Calculations on L10 PdFe with EAM (force field) yield a shear modulus (Hill average) of 55.50 GPa, a Young's modulus (Hill average) of 150.6 GPa, an elastic constant C11 of 268.0 GPa, an elastic constant C12 of 105.9 GPa, an elastic constant C13 of 156.8 GPa and an elastic constant C33 of 202.2 GPa.

Calculations on Ti2NCl in P-6m2 with PET-OMAD-S (machine-learned potential) yield a shear modulus (Hill average) of 109.0 GPa, a Young's modulus (Hill average) of 260.0 GPa, an elastic constant C11 of 285.2 GPa, an elastic constant C12 of 57.95 GPa, an elastic constant C13 of 82.88 GPa and an elastic constant C33 of 249.0 GPa.

Calculations on Cd$_2$STe in P3m1, #156 with PBE+D3 yield a shear modulus (Hill average) of 10.82 GPa, a Young's modulus (Hill average) of 30.08 GPa, an elastic constant C11 of 62.64 GPa, an elastic constant C12 of 39.27 GPa, an elastic constant C13 of 32.77 GPa and an elastic constant C33 of 75.54 GPa.

With GFN1-xTB (tight binding), we obtain for zinc-blende gallium nitride in F$\bar{4}$3m, #216 a shear modulus (Hill average) of 54.43 GPa, a Young's modulus (Hill average) of 137.6 GPa, an elastic constant C11 of 147.3 GPa, an elastic constant C12 of 72.23 GPa, an elastic constant C44 of 69.85 GPa and a Poisson's ratio (Hill average) of 0.264. When it is measured, the C11 is 285 GPa (4.7 K, picosecond acoustics). When GaN (F-43m) is measured, the Young's modulus is 293 GPa (film, Berkovich nanoindentation), the C12 is 149 GPa (film, 515 nm, 295 K, surface Brillouin scattering) and the C44 is 157.7 GPa (film, 515 nm, 295 K, surface Brillouin scattering). When GaN (P63mc) is measured, the shear modulus is 123 GPa (isotropic average of measured elastic constants) and the Poisson's ratio is 0.23 (biaxial strain, survey of literature data, x-ray lattice strain).

Calculations on cubic gallium antimonide with DFT-PBEsol yield a shear modulus (Hill average) of 30.79 GPa, a Young's modulus (Hill average) of 77.10 GPa, an elastic constant C11 of 81.11 GPa, an elastic constant C12 of 37.22 GPa, an elastic constant C44 of 38.62 GPa and a Poisson's ratio (Hill average) of 0.252. Measurements on it find a shear modulus of 35.4 GPa (zincblende, isotropic polycrystal average), a Young's modulus of 76 GPa (cubic, 298 K), a C11 of 88.5 GPa (ZnS type, single crystal, adiabatic), a C12 of 40.3 GPa (cubic), a C44 of 43.2 GPa (ZnS type, single crystal, adiabatic) and a Poisson's ratio of 0.31 (zincblende).

Calculations on distrontium silicide in Fm$\bar{3}$m, #225 (lattice fixed to that of Ca$_2$Si) with r²SCAN+D3(BJ) yield a shear modulus (Hill average) of 19.19 GPa, a Young's modulus (Hill average) of 52.16 GPa, an elastic constant C11 of 95.54 GPa, an elastic constant C12 of 44.59 GPa and an elastic constant C44 of 15.86 GPa.

Calculations on Ru$_3$Co$_3$Ni in R3m, #160 with MACE-MPA-0 (machine-learned potential) yield a shear modulus (Hill average) of 130.4 GPa, a Young's modulus (Hill average) of 329.0 GPa, an elastic constant C11 of 456.7 GPa, an elastic constant C12 of 157.2 GPa, an elastic constant C13 of 113.8 GPa and an elastic constant C33 of 396.3 GPa.

Calculations on Ba$_2$SnZrO$_6$ in P4/mmm, #123 with DFT-PBEsol yield a shear modulus (Hill average) of 97.46 GPa, a Young's modulus (Hill average) of 242.3 GPa, an elastic constant C11 of 299.3 GPa, an elastic constant C12 of 83.11 GPa and an elastic constant C13 of 85.79 GPa.

Calculations on CsRbMnH$_6$ in F$\bar{4}$3m, #216 (lattice fixed to that of CsKMnH$_6$) with DFT-PBEsol yield a shear modulus (Hill average) of 6.25 GPa, a Young's modulus (Hill average) of 16.66 GPa, an elastic constant C11 of 25.01 GPa, an elastic constant C12 of 12.26 GPa, an elastic constant C44 of 6.18 GPa and a largest spin moment on one atom of 3.063 μB.

With DFT-PBEsol, we obtain for InAl$_2$N$_3$ in P3m1, #156 a shear modulus (Hill average) of 85.22 GPa, a Young's modulus (Hill average) of 219.6 GPa, an elastic constant C11 of 306.9 GPa, an elastic constant C12 of 107.2 GPa and an elastic constant C13 of 88.20 GPa.

Calculations on 2H-silicon carbide in P6$_3$mc, #186 with non-SCC DFTB (tight binding) yield a shear modulus (Hill average) of 186.9 GPa, a Young's modulus (Hill average) of 424.9 GPa, an energy relative to the R3m structure of 11.54 meV/atom, a Poisson's ratio (Hill average) of 0.137, a Vickers hardness (empirical estimate) of 28.22 GPa and a longitudinal speed of sound in a polycrystal of 11.87 km/s. Measurements on SiC (phase not stated) find a shear modulus of 192 GPa, a Young's modulus of 400 GPa (whisker), a Knoop hardness of 2500 kgf/mm² (CVD) and a longitudinal speed of sound of 13.06 km/s. Measurements on SiC (α, P63mc) find a Poisson's ratio of 0.19 (ceramic).

With DFT-PBE, we obtain for MgCd3Se2Te2 in P3m1 a shear modulus (Hill average) of 13.71 GPa, a Young's modulus (Hill average) of 36.82 GPa, an elastic constant C11 of 59.14 GPa, an elastic constant C12 of 32.11 GPa and an elastic constant C13 of 26.40 GPa.

Calculations on InGaAlAs$_3$ in P3m1, #156 with DFT-PBE yield a shear modulus (Hill average) of 32.04 GPa, a Young's modulus (Hill average) of 80.32 GPa, an elastic constant C11 of 101.3 GPa, an elastic constant C12 of 36.60 GPa, an elastic constant C13 of 25.52 GPa and an elastic constant C33 of 110.5 GPa.

Calculations on ZrMoS$_8$ in P422, #89 with SevenNet-l3i5 (machine-learned potential) yield a shear modulus (Hill average) of 25.64 GPa, a Young's modulus (Hill average) of 65.95 GPa, an elastic constant C11 of 88.30 GPa, an elastic constant C12 of 50.46 GPa, an elastic constant C13 of 17.04 GPa and an elastic constant C33 of 116.8 GPa.

Calculations on ScInAlN$_3$ in P3m1, #156 with DFT (LDA) yield a shear modulus (Hill average) of 134.8 GPa, a Young's modulus (Hill average) of 337.5 GPa, an elastic constant C11 of 428.3 GPa, an elastic constant C12 of 142.6 GPa and an elastic constant C13 of 109.8 GPa.

Calculations on Ga$_2$AlN$_3$ in I$\bar{4}$m2, #119 with DFT-PBE yield a shear modulus (Hill average) of 108.1 GPa, a Young's modulus (Hill average) of 269.9 GPa, an elastic constant C11 of 356.4 GPa, an elastic constant C12 of 44.44 GPa and an elastic constant C13 of 136.8 GPa.